Calculated properties

Formula; Space group; System; expt.; Functional; Result
Ga2AlSb3; Imm2; -; -; PBEsol; "a-axis lattice constant 4.342 Å; b lattice parameter 13.01 Å; lattice constant c 6.122 Å; ρ 5.106 g/cm3; mean nearest-neighbour distance 2.650 Å"
LaZn; Pm-3m; -; a = 3.758 Å (cubic); PBEsol; "a-axis lattice constant 3.688 Å; ρ 6.763 g/cm3; mean nearest-neighbour distance 3.194 Å"
rhombohedral Al4C3; -; biaxial ε_∥ = -1.6%, (0001) plane; "unstrained Al4C3 (R-3m): a = 3.338, c = 25.002 Å (powder X-ray diffraction); unstrained Al4C3 (hexagonal, R-3m): density 2.99 g/cm³"; PBEsol; "a-axis lattice constant 3.285 Å; lattice constant c 25.11 Å; ρ 3.056 g/cm3; mean nearest-neighbour distance 1.954 Å; minimum first-shell distance around Al 1.920 Å; longest center-to-vertex distance in the Al coordination polyhedron 2.185 Å"
6H-SiC; P63mc; +1.5% uniaxial strain along [0001]; "unstrained SiC (6H, P63mc): density 3210 kg/m³ (300 K); unstrained SiC (hexagonal (listed as wurtzite), P63mc): a = 3.081, c = 15.117 Å"; PBEsol; "a-axis lattice constant 3.074 Å; lattice constant c 15.33 Å; ρ 3.184 g/cm3; mean nearest-neighbour distance 1.889 Å; minimum first-shell distance around C 1.888 Å; longest center-to-vertex distance in the C coordination polyhedron 1.914 Å"
LiPt; P-6m2; -; a = 2.728, c = 4.226 Å (diffraction); PBEsol; "a-axis lattice constant 2.723 Å; lattice constant c 4.194 Å; ρ 12.46 g/cm3; mean nearest-neighbour distance 2.621 Å"
ilmenite MgTiO3; -; under an applied pressure of 7.5 GPa; "MgTiO3 (R-3) at ambient pressure: density 3.85 g/cm³; MgTiO3 (ilmenite, R-3) at ambient pressure: a = 5.052, c = 13.893 Å (298 K)"; PBEsol; "a-axis lattice constant 4.996 Å; lattice constant c 13.60 Å; ρ 4.072 g/cm3; mean nearest-neighbour distance 1.884 Å; minimum first-shell distance around Ti 1.853 Å; longest center-to-vertex distance in the Ti coordination polyhedron 2.070 Å"
brucite MgH2O2; P-3m1; +3% biaxial strain in the (0001) plane; "unstrained MgH2O2 (P-3m1): density 2.4 g/cm³ (293 K); unstrained MgH2O2 (brucite, trigonal, P-3m1): a = 3.15, c = 4.783 Å (300 K, synchrotron powder X-ray diffraction)"; PBE+D3(BJ); "a-axis lattice constant 3.248 Å; lattice constant c 4.534 Å; ρ 2.339 g/cm3; mean nearest-neighbour distance 1.200 Å; minimum first-shell distance around H 0.966 Å; longest center-to-vertex distance in the H coordination polyhedron 0.966 Å"
Ta2Co; I4/mcm; -; a = 6.116, c = 4.969 Å (diffraction); PBEsol; "a-axis lattice constant 6.059 Å; lattice constant c 4.922 Å; ρ 15.47 g/cm3; mean nearest-neighbour distance 2.544 Å"
rock-salt RbI; Fm-3m; -; a = 7.341 Å (rock-salt), density 3.585 g/cm³ (single crystal, 220 K); PBEsol; "a-axis lattice constant 7.301 Å; ρ 3.625 g/cm3; mean nearest-neighbour distance 3.650 Å; average nearest-neighbor distance around Rb (CN = 6) 3.650 Å"
alpha-LiAlO2; -; -; a = 2.8, c = 14.216 Å (α), density 3.401 g/cm³ (α); PBEsol; "a-axis lattice constant 2.805 Å; lattice constant c 14.20 Å; ρ 3.393 g/cm3; mean nearest-neighbour distance 1.963 Å; minimum first-shell distance around Li 2.103 Å; longest center-to-vertex distance in the Li coordination polyhedron 2.103 Å"
hexagonal close-packed Ti; -; under an applied pressure of 12 GPa; "Ti (hexagonal, P63/mmc) at ambient pressure: density 4.54 g/cm³; Ti (α, hcp, P63/mmc) at ambient pressure: a = 2.95, c = 4.683 Å (commercially pure)"; PBEsol; "a-axis lattice constant 2.817 Å; lattice constant c 4.464 Å; ρ 5.183 g/cm3; mean nearest-neighbour distance 2.762 Å; minimum first-shell distance around Ti 2.762 Å; longest center-to-vertex distance in the Ti coordination polyhedron 2.817 Å"
zinc-blende BP; -; -0.5% uniaxial strain parallel to [111]; "unstrained BP (F-43m): density 2.9 g/cm³; unstrained BP (zincblende, F-43m): a = 4.538 Å (298 K)"; PBEsol; "a-axis lattice constant 4.517 Å; ρ 3.012 g/cm3; mean nearest-neighbour distance 1.951 Å; minimum first-shell distance around B 1.951 Å; longest center-to-vertex distance in the B coordination polyhedron 1.957 Å; average transverse strain 0.049 %"
NaAlSi; P4/nmm; under an applied pressure of 6 GPa; NaAlSi (anti-PbFCl type, tetragonal, P4/nmm) at ambient pressure: a = 4.122, c = 7.363 Å (XRD); PBEsol; "a-axis lattice constant 3.977 Å; lattice constant c 6.957 Å; ρ 2.356 g/cm3; mean nearest-neighbour distance 2.637 Å; minimum first-shell distance around Al 2.509 Å; longest center-to-vertex distance in the Al coordination polyhedron 2.509 Å"
TaRuSb; F-43m; -; a = 6.135 Å (experimental value quoted from Evers et al.); PBEsol; "a-axis lattice constant 6.123 Å; ρ 11.68 g/cm3; mean nearest-neighbour distance 2.651 Å; average nearest-neighbor distance around Ta (CN = 4) 2.651 Å"
rock-salt HfN; Fm-3m; at 3 GPa; "HfN (Fm-3m) at ambient pressure: density 13.8 g/cm³; HfN (fcc, Fm-3m) at ambient pressure: a = 4.52 Å"; PBEsol; "a-axis lattice constant 4.486 Å; ρ 14.16 g/cm3; mean nearest-neighbour distance 2.243 Å; minimum first-shell distance around Hf 2.243 Å; longest center-to-vertex distance in the Hf coordination polyhedron 2.243 Å; relative change in volume ΔV/V_0 -1.028 %"
hexagonal Na3Sb; -; biaxial ε_∥ = +1%, (0001) plane; "unstrained Na3Sb (hexagonal, P63/mmc): density 2.67 g/cm³ (calculated from crystal structure); unstrained Na3Sb (α, hexagonal, P63/mmc): a = 5.36, c = 9.5 Å"; r²SCAN; "a-axis lattice constant 5.373 Å; lattice constant c 9.463 Å; ρ 2.678 g/cm3; mean nearest-neighbour distance 3.125 Å; minimum first-shell distance around Sb 3.102 Å; longest center-to-vertex distance in the Sb coordination polyhedron 3.482 Å"
B2AsSb; R3m; biaxial ε_∥ = +1.5%, (11-20) plane; -; PBEsol; "a-axis lattice constant 3.582 Å; lattice constant c 17.67 Å; ρ 5.597 g/cm3; mean nearest-neighbour distance 2.132 Å; minimum first-shell distance around B 2.078 Å; longest center-to-vertex distance in the B coordination polyhedron 2.306 Å"
MoPt2; Immm; -; a = 2.748, b = 3.915, c = 8.238 Å (diffraction, on the paper's own axes); r²SCAN; "a-axis lattice constant 2.760 Å; b lattice parameter 3.961 Å; lattice constant c 8.314 Å; ρ 17.76 g/cm3; mean nearest-neighbour distance 2.731 Å"
W3Mo; P4/mmm; -; -; PBEsol; "a-axis lattice constant 4.452 Å; lattice constant c 3.148 Å; ρ 17.23 g/cm3; mean nearest-neighbour distance 2.726 Å"
GeC; R-3m; -1.2% uniaxial strain parallel to [0001]; -; PBEsol; "a-axis lattice constant 3.223 Å; lattice constant c 16.17 Å; ρ 5.798 g/cm3; mean nearest-neighbour distance 1.773 Å; minimum first-shell distance around Ge 1.992 Å; longest center-to-vertex distance in the Ge coordination polyhedron 1.992 Å"
BN; F-43m; at 5 GPa; BN (cubic, F-43m) at ambient pressure: a = 3.62 Å, density 3.5 g/cm³ (298 K); PBEsol; "a-axis lattice constant 3.593 Å; ρ 3.555 g/cm3; mean nearest-neighbour distance 1.556 Å; minimum first-shell distance around B 1.556 Å; longest center-to-vertex distance in the B coordination polyhedron 1.556 Å; relative change in volume ΔV/V_0 -1.255 %"
Ti2Pt2GeSi; P-4m2; -; -; PBEsol; "a-axis lattice constant 4.155 Å; lattice constant c 5.883 Å; ρ 9.589 g/cm3; mean nearest-neighbour distance 2.538 Å; minimum first-shell distance around Ti 2.522 Å; longest center-to-vertex distance in the Ti coordination polyhedron 2.570 Å"
AlH3; R-3c; biaxial ε_∥ = +0.75%, (0001) plane; unstrained AlH3 (α, R-3c): a = 4.449, c = 11.804 Å, density 1.477 g/cm³; PBEsol; "a-axis lattice constant 4.377 Å; lattice constant c 11.74 Å; ρ 1.534 g/cm3; mean nearest-neighbour distance 1.726 Å; minimum first-shell distance around Al 1.726 Å; longest center-to-vertex distance in the Al coordination polyhedron 1.726 Å"
AlB2-type VB2; P6/mmm; at 5 GPa; "VB2 (C32, P6/mmm) at ambient pressure: a = 2.998, c = 3.056 Å (V-rich); VB2 (hexagonal, P6/mmm) at ambient pressure: density 5.1 g/cm³ (theoretical density)"; PBEsol; "a-axis lattice constant 2.967 Å; lattice constant c 2.966 Å; ρ 5.327 g/cm3; mean nearest-neighbour distance 1.897 Å; minimum first-shell distance around V 2.266 Å; longest center-to-vertex distance in the V coordination polyhedron 2.266 Å"
wurtzite ZnS; -; under an applied pressure of 2.5 GPa; ZnS (wurtzite 2H, P63mc) at ambient pressure: a = 3.82, c = 6.26 Å (synthetic), density 4.09 g/cm³ (X-ray density); PBEsol; "a-axis lattice constant 3.745 Å; lattice constant c 6.154 Å; ρ 4.330 g/cm3; mean nearest-neighbour distance 2.297 Å; minimum first-shell distance around Zn 2.297 Å; longest center-to-vertex distance in the Zn coordination polyhedron 2.300 Å"
alpha-GeTe; R3m; -; a = 4.163 Å (powder X-ray diffraction), density 6.14 g/cm³; r²SCAN; "a-axis lattice constant 4.187 Å; lattice constant c 11.03 Å; ρ 5.957 g/cm3; mean nearest-neighbour distance 2.814 Å; minimum first-shell distance around Ge 2.814 Å; longest center-to-vertex distance in the Ge coordination polyhedron 3.292 Å"
c-BAs; -; under an applied pressure of 12 GPa; BAs (F-43m) at ambient pressure: a = 4.777 Å, density 5.22 g/cm³; PBEsol; "a-axis lattice constant 4.665 Å; ρ 5.608 g/cm3; mean nearest-neighbour distance 2.020 Å; minimum first-shell distance around As 2.020 Å; longest center-to-vertex distance in the As coordination polyhedron 2.020 Å; relative change in volume ΔV/V_0 -7.064 %"
InAl2PAs2; I-4m2; +0.75% biaxial strain in the (001) plane; -; PBEsol; "a-axis lattice constant 4.092 Å; lattice constant c 17.05 Å; ρ 4.066 g/cm3; mean nearest-neighbour distance 2.462 Å; minimum first-shell distance around Al 2.417 Å; longest center-to-vertex distance in the Al coordination polyhedron 2.460 Å"
Zn3STe2; I-4m2; -; -; PBEsol; "a-axis lattice constant 4.142 Å; lattice constant c 17.37 Å; ρ 5.387 g/cm3; mean nearest-neighbour distance 2.496 Å"
Pb2SnSe3; I4/mmm; -; -; PBEsol; "a-axis lattice constant 4.279 Å; lattice constant c 18.16 Å; ρ 7.695 g/cm3; mean nearest-neighbour distance 2.997 Å"
MgCdZnS3; P3m1; -; -; PBEsol; "a-axis lattice constant 3.959 Å; lattice constant c 9.784 Å; ρ 3.731 g/cm3; mean nearest-neighbour distance 2.398 Å"
GaAl2NP2; P3m1; biaxial ε_∥ = -1.5%, (0001) plane; -; r²SCAN; "a-axis lattice constant 3.552 Å; lattice constant c 9.070 Å; ρ 3.344 g/cm3; mean nearest-neighbour distance 2.141 Å; minimum first-shell distance around P 2.262 Å; longest center-to-vertex distance in the P coordination polyhedron 2.351 Å"